Benchmark for C6H11Cl3O2 (P21/c)

### Volume
| source | value | notes |
|---|---|---|
| lab | 10.45 Å³/atom | 223 K, diffraction |
| lab | 11.32 Å³/atom | 223 K, diffraction |
| HSE06+D3 | 10.27 Å³/atom | calculated |
| PET-MAD-S 1.6+D3(BJ) (machine-learned potential) | 10.01 Å³/atom | calculated |
| r2SCAN+D3(BJ) | 9.966 Å³/atom | calculated |
| DFT-LDA | 9.082 Å³/atom | calculated |
| r2SCAN+D4 | 10.07 Å³/atom | calculated |
| optPBE-vdW | 10.32 Å³/atom | calculated |
| rVV10 | 9.925 Å³/atom | calculated |